| Crystal | Symmetry | Functional | Remark | Mean atomic volume [A^3/atom] | observed |
|---|---|---|---|---|---|
| tetragonal RhFeBaP2 | I-4m2 | r2SCAN | - | 18.9 | - |
| orthorhombic Sn2Al2GaRhSc3 | Amm2 | HSE06 | - | 19.4 | - |
| triclinic AgGeSiP3 | P1 | PET-OMAD-S (machine-learned potential) | - | 19.8 | - |
| Nb2VMo | Fm-3m | SevenNet-0 (machine-learned potential) | - | 16.5 | - |
| tetragonal Sn4CdSe5 | I4/mmm | PET-OMat-S (machine-learned potential) | - | 27.1 | - |
| tetragonal Zn3Sr2As2O2 | I4/mmm | PBEsol | - | 17.2 | - |
| tetragonal Zn5NbZr4 | P4/mmm | PBEsol | - | 17.4 | - |
| tetragonal Cu2MoTi3 | P4/mmm | EAM (force field) | doubtful: it relaxed to a cell whose proportions differ from the given one's by over 8% | 15.4 | - |
| Sn2HfSiO6 | R3 | r2SCAN+rVV10 | - | 15.1 | - |
| monoclinic HgSb2SeSCl2 | Cm | r2SCAN | - | 29.0 | - |
| orthorhombic In4Ni2LuY | Amm2 | SOGGA | - | 19.6 | - |
| monoclinic Ga10RhIr3Ba2 | Cm | PBEsol | - | 19.3 | - |
| Pd8SnPb3 | Pm | PET-MAD-S 1.6 (machine-learned potential) | - | 17.8 | - |
| hexagonal AlCoCu | P-62m | r2SCAN | - | 12.0 | - |
| monoclinic PtCoSe4 | P2/m | LDA | - | 18.6 | - |
| Sr3GeO | Pnma | PET-OMAD-S (machine-learned potential) | - | 25.0 | volume = 25.73 Å³/atom (diffraction) |
| monoclinic AlGa2In3N3As3 | Cm | PBEsol | - | 18.6 | - |
| orthorhombic PbSnIn2Ta8C4 | Imm2 | SevenNet-l3i5 (machine-learned potential) | - | 16.0 | - |
| orthorhombic Zr3HfP3O | Immm | MACE-MPA-0 (machine-learned potential) | - | 16.8 | - |
| PuIn | P4/mmm | PBEsol | - | 23.8 | - |
| orthorhombic Au4Si | C2221 | PET-OMAD-S (machine-learned potential) | doubtful: it relaxed to a cell whose proportions differ from the given one's by over 8% | 17.4 | - |
| Ca2AlSi | Amm2 | LDA | - | 24.6 | - |
| tetragonal Sn2ScZr5 | I4/mmm | PBEsol | - | 21.5 | - |
| Ti3S | Cmcm | r2SCAN | - | 15.0 | - |
| monoclinic Mo2S2SeTe | Pm | r2SCAN+D3(BJ) | - | 20.5 | - |
| monoclinic AlAu3Pd | C2/m | EAM (force field) | - | 16.5 | - |
| YHfCoAs2 | P63mc | PBEsol | - | 18.2 | - |
| tetragonal AlMnSi | I4mm | PBEsol | - | 11.9 | - |
| tetragonal Ir5Cr | P4/mmm | r2SCAN | - | 13.8 | - |
| rhombohedral Pt2CoRh | R-3m | r2SCAN | doubtful | 14.1 | - |
| orthorhombic AgCuCo6 | Pmm2 | HSE12 | - | 13.3 | - |
| trigonal ordered GaP0.5Sb0.5 | P3m1 | r2SCAN+rVV10 | - | 24.1 | - |